Formula & Space group & Method & Remark & Result & observed \\
\hline
lithium phosphide & P6$_{3}$/mmc & r²SCAN+rVV10 & - & κ$_{L}$ along a at 300 K (BTE, r2SCAN) 3.77 W m⁻¹ K⁻¹; κ$_{lat}$,b (300 K, BTE, r2SCAN) 3.77 W m⁻¹ K⁻¹; lattice contribution to the c-axis thermal conductivity at 300 K from Boltzmann transport theory at the r2SCAN level 3.51 W m⁻¹ K⁻¹; r2SCAN BTE mean free path Λ$_{50}$ at 50% thermal conductivity accumulation at 300 K 9.8 nm; κ$_{L}$ (avg., isotopically pure, 300 K, r2SCAN-BTE) 3.72 W m⁻¹ K⁻¹; proportion of heat-carrying phonon scattering due to four-phonon interactions in an r2SCAN BTE calculation at 300 K 10.5 % & - \\
MgBeSi$_{2}$P$_{4}$ & I$\bar{4}$ & DFT-r2SCAN & - & κ$_{L}$ along a at 300 K (BTE, r2SCAN) 35.91 W m⁻¹ K⁻¹; κ$_{lat}$,b (300 K, BTE, r2SCAN) 35.91 W m⁻¹ K⁻¹; lattice contribution to the c-axis thermal conductivity at 300 K from Boltzmann transport theory at the r2SCAN level 37.09 W m⁻¹ K⁻¹; r2SCAN BTE mean free path Λ$_{50}$ at 50% thermal conductivity accumulation at 300 K 205.3 nm; κ$_{L}$ (avg., isotopically pure, 300 K, r2SCAN-BTE) 37.30 W m⁻¹ K⁻¹; four-phonon contribution to the total scattering rate of heat-carrying phonons at 300 K (r2SCAN) 6 % & - \\
PtSeS & P3m1 & r²SCAN+rVV10 & - & κ$_{L}$ along a at 300 K (BTE, r2SCAN) 81.92 W m⁻¹ K⁻¹; κ$_{lat}$,b (300 K, BTE, r2SCAN) 81.92 W m⁻¹ K⁻¹; lattice contribution to the c-axis thermal conductivity at 300 K from Boltzmann transport theory at the r2SCAN level 4.02 W m⁻¹ K⁻¹; r2SCAN BTE mean free path Λ$_{50}$ at 50% thermal conductivity accumulation at 300 K 147.0 nm; κ$_{L}$ (avg., isotopically pure, 300 K, r2SCAN-BTE) 58.71 W m⁻¹ K⁻¹; proportion of heat-carrying phonon scattering due to four-phonon interactions in an r2SCAN BTE calculation at 300 K 4.0 % & - \\
MgIn$_{10}$O$_{16}$ & R3m & DFT-r2SCAN & - & κ$_{L}$ along a at 300 K (BTE, r2SCAN) 7.92 W m⁻¹ K⁻¹; κ$_{lat}$,b (300 K, BTE, r2SCAN) 7.92 W m⁻¹ K⁻¹; lattice contribution to the c-axis thermal conductivity at 300 K from Boltzmann transport theory at the r2SCAN level 5.75 W m⁻¹ K⁻¹; r2SCAN BTE mean free path Λ$_{50}$ at 50% thermal conductivity accumulation at 300 K 85.6 nm; κ$_{L}$ (avg., isotopically pure, 300 K, r2SCAN-BTE) 7.21 W m⁻¹ K⁻¹; proportion of heat-carrying phonon scattering due to four-phonon interactions in an r2SCAN BTE calculation at 300 K 4.2 % & - \\
ilmenite-type CuVO$_{3}$ & R$\bar{3}$ & DFT-r2SCAN & - & κ$_{L}$ along a at 300 K (BTE, r2SCAN) 4.72 W m⁻¹ K⁻¹; κ$_{lat}$,b (300 K, BTE, r2SCAN) 4.72 W m⁻¹ K⁻¹; lattice contribution to the c-axis thermal conductivity at 300 K from Boltzmann transport theory at the r2SCAN level 2.76 W m⁻¹ K⁻¹; r2SCAN BTE mean free path Λ$_{50}$ at 50% thermal conductivity accumulation at 300 K 17.9 nm; κ$_{L}$ (avg., isotopically pure, 300 K, r2SCAN-BTE) 4.08 W m⁻¹ K⁻¹; proportion of heat-carrying phonon scattering due to four-phonon interactions in an r2SCAN BTE calculation at 300 K 19.2 % & - \\
Au1 Te3 Y4 & Cmmm & r²SCAN+rVV10 & without scattering by electrons; metallic, and in good metals electrons carry most of the heat; the lattice part leaves out scattering by electrons, so may be too high & κ$_{L}$ along a at 300 K (BTE, r2SCAN) 9.94 W m⁻¹ K⁻¹; κ$_{lat}$,b (300 K, BTE, r2SCAN) 7.40 W m⁻¹ K⁻¹; lattice contribution to the c-axis thermal conductivity at 300 K from Boltzmann transport theory at the r2SCAN level 9.47 W m⁻¹ K⁻¹; κ$_{L}$ (avg., isotopically pure, 300 K, r2SCAN-BTE) 9.09 W m⁻¹ K⁻¹; LTC in the direction of easiest heat flow at 300 K from the phonon Boltzmann equation at the r2SCAN level 9.94 W m⁻¹ K⁻¹ & - \\
Cu2InAlSe2S2 & C2 & DFT-r2SCAN & - & κ$_{L}$ along a at 300 K (BTE, r2SCAN) 5.20 W m⁻¹ K⁻¹; κ$_{lat}$,b (300 K, BTE, r2SCAN) 4.62 W m⁻¹ K⁻¹; lattice contribution to the c-axis thermal conductivity at 300 K from Boltzmann transport theory at the r2SCAN level 5.04 W m⁻¹ K⁻¹; r2SCAN BTE mean free path Λ$_{50}$ at 50% thermal conductivity accumulation at 300 K 170.3 nm; κ$_{L}$ (avg., isotopically pure, 300 K, r2SCAN-BTE) 5.08 W m⁻¹ K⁻¹; proportion of heat-carrying phonon scattering due to four-phonon interactions in an r2SCAN BTE calculation at 300 K 13.9 % & - \\
orthorhombic germanium monoselenide & - & r²SCAN+rVV10 & - & κ$_{L}$ along a at 300 K (BTE, r2SCAN) 1.40 W m⁻¹ K⁻¹; κ$_{lat}$,b (300 K, BTE, r2SCAN) 9.00 W m⁻¹ K⁻¹; lattice contribution to the c-axis thermal conductivity at 300 K from Boltzmann transport theory at the r2SCAN level 3.64 W m⁻¹ K⁻¹; r2SCAN BTE mean free path Λ$_{50}$ at 50% thermal conductivity accumulation at 300 K 23.9 nm; κ$_{L}$ (avg., isotopically pure, 300 K, r2SCAN-BTE) 4.93 W m⁻¹ K⁻¹; proportion of heat-carrying phonon scattering due to four-phonon interactions in an r2SCAN BTE calculation at 300 K 12.0 % & thermal conductivity = 2.5 W/(m K) (300 K) \\
Mg4CdSe5 & R3m & r²SCAN+rVV10 & - & κ$_{L}$ along a at 300 K (BTE, r2SCAN) 10.40 W m⁻¹ K⁻¹; κ$_{lat}$,b (300 K, BTE, r2SCAN) 10.40 W m⁻¹ K⁻¹; lattice contribution to the c-axis thermal conductivity at 300 K from Boltzmann transport theory at the r2SCAN level 4.40 W m⁻¹ K⁻¹; r2SCAN BTE mean free path Λ$_{50}$ at 50% thermal conductivity accumulation at 300 K 48.6 nm; κ$_{L}$ (avg., isotopically pure, 300 K, r2SCAN-BTE) 8.90 W m⁻¹ K⁻¹; proportion of heat-carrying phonon scattering due to four-phonon interactions in an r2SCAN BTE calculation at 300 K 17.8 % & - \\
In$_{2}$SbP & I$\bar{4}$2d & DFT-r2SCAN & - & κ$_{L}$ along a at 300 K (BTE, r2SCAN) 14.10 W m⁻¹ K⁻¹; κ$_{lat}$,b (300 K, BTE, r2SCAN) 14.10 W m⁻¹ K⁻¹; lattice contribution to the c-axis thermal conductivity at 300 K from Boltzmann transport theory at the r2SCAN level 13.51 W m⁻¹ K⁻¹; r2SCAN BTE mean free path Λ$_{50}$ at 50% thermal conductivity accumulation at 300 K 394.4 nm; κ$_{L}$ (avg., isotopically pure, 300 K, r2SCAN-BTE) 13.95 W m⁻¹ K⁻¹; proportion of heat-carrying phonon scattering due to four-phonon interactions in an r2SCAN BTE calculation at 300 K 14.6 % & - \\
sodium zinc orthosilicate & Pc & DFT-r2SCAN & - & κ$_{L}$ along a at 300 K (BTE, r2SCAN) 5.19 W m⁻¹ K⁻¹; κ$_{lat}$,b (300 K, BTE, r2SCAN) 4.21 W m⁻¹ K⁻¹; lattice contribution to the c-axis thermal conductivity at 300 K from Boltzmann transport theory at the r2SCAN level 5.86 W m⁻¹ K⁻¹; r2SCAN BTE mean free path Λ$_{50}$ at 50% thermal conductivity accumulation at 300 K 56.7 nm; κ$_{L}$ (avg., isotopically pure, 300 K, r2SCAN-BTE) 5.39 W m⁻¹ K⁻¹; proportion of heat-carrying phonon scattering due to four-phonon interactions in an r2SCAN BTE calculation at 300 K 9.6 % & - \\
Cu$_{2}$Ga$_{2}$Te$_{3}$S & C2 & DFT-r2SCAN & - & κ$_{L}$ along a at 300 K (BTE, r2SCAN) 7.49 W m⁻¹ K⁻¹; κ$_{lat}$,b (300 K, BTE, r2SCAN) 7.03 W m⁻¹ K⁻¹; lattice contribution to the c-axis thermal conductivity at 300 K from Boltzmann transport theory at the r2SCAN level 7.05 W m⁻¹ K⁻¹; r2SCAN BTE mean free path Λ$_{50}$ at 50% thermal conductivity accumulation at 300 K 116.3 nm; κ$_{L}$ (avg., isotopically pure, 300 K, r2SCAN-BTE) 7.32 W m⁻¹ K⁻¹; proportion of heat-carrying phonon scattering due to four-phonon interactions in an r2SCAN BTE calculation at 300 K 12.6 % & - \\
NaMo$_{3}$Se$_{3}$ & P6$_{3}$/m & r²SCAN+rVV10 & without scattering by electrons & κ$_{L}$ along a at 300 K (BTE, r2SCAN) 0.72 W m⁻¹ K⁻¹; κ$_{lat}$,b (300 K, BTE, r2SCAN) 0.72 W m⁻¹ K⁻¹; lattice contribution to the c-axis thermal conductivity at 300 K from Boltzmann transport theory at the r2SCAN level 9.00 W m⁻¹ K⁻¹; κ$_{L}$ (avg., isotopically pure, 300 K, r2SCAN-BTE) 3.70 W m⁻¹ K⁻¹; LTC in the direction of easiest heat flow at 300 K from the phonon Boltzmann equation at the r2SCAN level 9.00 W m⁻¹ K⁻¹ & - \\
La$_{3}$InO$_{6}$ & Cmc2$_{1}$ & DFT-r2SCAN & - & κ$_{L}$ along a at 300 K (BTE, r2SCAN) 3.00 W m⁻¹ K⁻¹; κ$_{lat}$,b (300 K, BTE, r2SCAN) 2.64 W m⁻¹ K⁻¹; lattice contribution to the c-axis thermal conductivity at 300 K from Boltzmann transport theory at the r2SCAN level 3.87 W m⁻¹ K⁻¹; r2SCAN BTE mean free path Λ$_{50}$ at 50% thermal conductivity accumulation at 300 K 43.6 nm; κ$_{L}$ (avg., isotopically pure, 300 K, r2SCAN-BTE) 3.17 W m⁻¹ K⁻¹; proportion of heat-carrying phonon scattering due to four-phonon interactions in an r2SCAN BTE calculation at 300 K 7.0 % & - \\
Hf$_{3}$SnO$_{8}$ & P2 & DFT-r2SCAN & - & κ$_{L}$ along a at 300 K (BTE, r2SCAN) 13.01 W m⁻¹ K⁻¹; κ$_{lat}$,b (300 K, BTE, r2SCAN) 8.49 W m⁻¹ K⁻¹; lattice contribution to the c-axis thermal conductivity at 300 K from Boltzmann transport theory at the r2SCAN level 12.74 W m⁻¹ K⁻¹; r2SCAN BTE mean free path Λ$_{50}$ at 50% thermal conductivity accumulation at 300 K 58.7 nm; κ$_{L}$ (avg., isotopically pure, 300 K, r2SCAN-BTE) 11.48 W m⁻¹ K⁻¹; proportion of heat-carrying phonon scattering due to four-phonon interactions in an r2SCAN BTE calculation at 300 K 2.8 % & - \\
cubic boron arsenide & F$\bar{4}$3m & r²SCAN+rVV10 & - & κ$_{L}$ along a at 300 K (BTE, r2SCAN) 1432.56 W m⁻¹ K⁻¹; κ$_{lat}$,b (300 K, BTE, r2SCAN) 1432.56 W m⁻¹ K⁻¹; lattice contribution to the c-axis thermal conductivity at 300 K from Boltzmann transport theory at the r2SCAN level 1432.56 W m⁻¹ K⁻¹; r2SCAN BTE mean free path Λ$_{50}$ at 50% thermal conductivity accumulation at 300 K 1294.6 nm; κ$_{L}$ (avg., isotopically pure, 300 K, r2SCAN-BTE) 1682.49 W m⁻¹ K⁻¹; relative weight of four-phonon processes in the scattering of heat-conducting phonons at 300 K from r2SCAN with van der Waals interactions 24 % & thermal conductivity = 1200 W/(m K) (300 K), thermal conductivity = 1180 W/(m K) (zincblende, single crystal, 298 K, isotopically pure 11B, highest of many spots, time-domain thermoreflectance) \\
WSeS & P-3m1 & r²SCAN+rVV10 & - & κ$_{L}$ along a at 300 K (BTE, r2SCAN) 80.74 W m⁻¹ K⁻¹; κ$_{lat}$,b (300 K, BTE, r2SCAN) 80.74 W m⁻¹ K⁻¹; lattice contribution to the c-axis thermal conductivity at 300 K from Boltzmann transport theory at the r2SCAN level 1.94 W m⁻¹ K⁻¹; r2SCAN BTE mean free path Λ$_{50}$ at 50% thermal conductivity accumulation at 300 K 198.7 nm; κ$_{L}$ (avg., isotopically pure, 300 K, r2SCAN-BTE) 58.88 W m⁻¹ K⁻¹; proportion of heat-carrying phonon scattering due to four-phonon interactions in an r2SCAN BTE calculation at 300 K 2.6 % & - \\
Al$_{6}$Ge$_{5}$ & R$\bar{3}$c & DFT-r2SCAN & - & κ$_{L}$ along a at 300 K (BTE, r2SCAN) 6.21 W m⁻¹ K⁻¹; κ$_{lat}$,b (300 K, BTE, r2SCAN) 6.21 W m⁻¹ K⁻¹; lattice contribution to the c-axis thermal conductivity at 300 K from Boltzmann transport theory at the r2SCAN level 7.02 W m⁻¹ K⁻¹; r2SCAN BTE mean free path Λ$_{50}$ at 50% thermal conductivity accumulation at 300 K 204.7 nm; κ$_{L}$ (avg., isotopically pure, 300 K, r2SCAN-BTE) 6.58 W m⁻¹ K⁻¹; proportion of heat-carrying phonon scattering due to four-phonon interactions in an r2SCAN BTE calculation at 300 K 8.7 % & - \\
MgCdS$_{2}$ & P$\bar{4}$m2 & DFT-r2SCAN & - & κ$_{L}$ along a at 300 K (BTE, r2SCAN) 13.14 W m⁻¹ K⁻¹; κ$_{lat}$,b (300 K, BTE, r2SCAN) 13.14 W m⁻¹ K⁻¹; lattice contribution to the c-axis thermal conductivity at 300 K from Boltzmann transport theory at the r2SCAN level 9.76 W m⁻¹ K⁻¹; r2SCAN BTE mean free path Λ$_{50}$ at 50% thermal conductivity accumulation at 300 K 96.7 nm; κ$_{L}$ (avg., isotopically pure, 300 K, r2SCAN-BTE) 12.41 W m⁻¹ K⁻¹; proportion of heat-carrying phonon scattering due to four-phonon interactions in an r2SCAN BTE calculation at 300 K 13.9 % & - \\
CaGa$_{10}$O$_{16}$ & R3m & DFT-r2SCAN & - & κ$_{L}$ along a at 300 K (BTE, r2SCAN) 3.97 W m⁻¹ K⁻¹; κ$_{lat}$,b (300 K, BTE, r2SCAN) 3.97 W m⁻¹ K⁻¹; lattice contribution to the c-axis thermal conductivity at 300 K from Boltzmann transport theory at the r2SCAN level 5.55 W m⁻¹ K⁻¹; r2SCAN BTE mean free path Λ$_{50}$ at 50% thermal conductivity accumulation at 300 K 32.3 nm; κ$_{L}$ (avg., isotopically pure, 300 K, r2SCAN-BTE) 4.51 W m⁻¹ K⁻¹; proportion of heat-carrying phonon scattering due to four-phonon interactions in an r2SCAN BTE calculation at 300 K 8.5 % & - \\
Rb$_{2}$MgTe$_{2}$ & Ibam & r²SCAN+rVV10 & - & κ$_{L}$ along a at 300 K (BTE, r2SCAN) 0.65 W m⁻¹ K⁻¹; κ$_{lat}$,b (300 K, BTE, r2SCAN) 0.54 W m⁻¹ K⁻¹; lattice contribution to the c-axis thermal conductivity at 300 K from Boltzmann transport theory at the r2SCAN level 1.17 W m⁻¹ K⁻¹; r2SCAN BTE mean free path Λ$_{50}$ at 50% thermal conductivity accumulation at 300 K 12.3 nm; κ$_{L}$ (avg., isotopically pure, 300 K, r2SCAN-BTE) 0.80 W m⁻¹ K⁻¹; proportion of heat-carrying phonon scattering due to four-phonon interactions in an r2SCAN BTE calculation at 300 K 14.0 % & - \\
Cu2FeI4 & I-42m & r²SCAN+rVV10 & without scattering by spins & κ$_{L}$ along a at 300 K (BTE, r2SCAN) 2.15 W m⁻¹ K⁻¹; κ$_{lat}$,b (300 K, BTE, r2SCAN) 2.15 W m⁻¹ K⁻¹; lattice contribution to the c-axis thermal conductivity at 300 K from Boltzmann transport theory at the r2SCAN level 2.14 W m⁻¹ K⁻¹; κ$_{L}$ (avg., isotopically pure, 300 K, r2SCAN-BTE) 2.15 W m⁻¹ K⁻¹; LTC in the direction of easiest heat flow at 300 K from the phonon Boltzmann equation at the r2SCAN level 2.15 W m⁻¹ K⁻¹ & - \\
Ba3TaAs3O & Pnma & r²SCAN+rVV10 & - & κ$_{L}$ along a at 300 K (BTE, r2SCAN) 2.63 W m⁻¹ K⁻¹; κ$_{lat}$,b (300 K, BTE, r2SCAN) 2.23 W m⁻¹ K⁻¹; lattice contribution to the c-axis thermal conductivity at 300 K from Boltzmann transport theory at the r2SCAN level 1.13 W m⁻¹ K⁻¹; r2SCAN BTE mean free path Λ$_{50}$ at 50% thermal conductivity accumulation at 300 K 22.6 nm; κ$_{L}$ (avg., isotopically pure, 300 K, r2SCAN-BTE) 2.03 W m⁻¹ K⁻¹; proportion of heat-carrying phonon scattering due to four-phonon interactions in an r2SCAN BTE calculation at 300 K 5.8 % & - \\
AgMg2InTe4 & I-42m & DFT-r2SCAN & - & κ$_{L}$ along a at 300 K (BTE, r2SCAN) 2.86 W m⁻¹ K⁻¹; κ$_{lat}$,b (300 K, BTE, r2SCAN) 2.86 W m⁻¹ K⁻¹; lattice contribution to the c-axis thermal conductivity at 300 K from Boltzmann transport theory at the r2SCAN level 2.68 W m⁻¹ K⁻¹; r2SCAN BTE mean free path Λ$_{50}$ at 50% thermal conductivity accumulation at 300 K 96.7 nm; κ$_{L}$ (avg., isotopically pure, 300 K, r2SCAN-BTE) 2.84 W m⁻¹ K⁻¹; proportion of heat-carrying phonon scattering due to four-phonon interactions in an r2SCAN BTE calculation at 300 K 27.4 % & - \\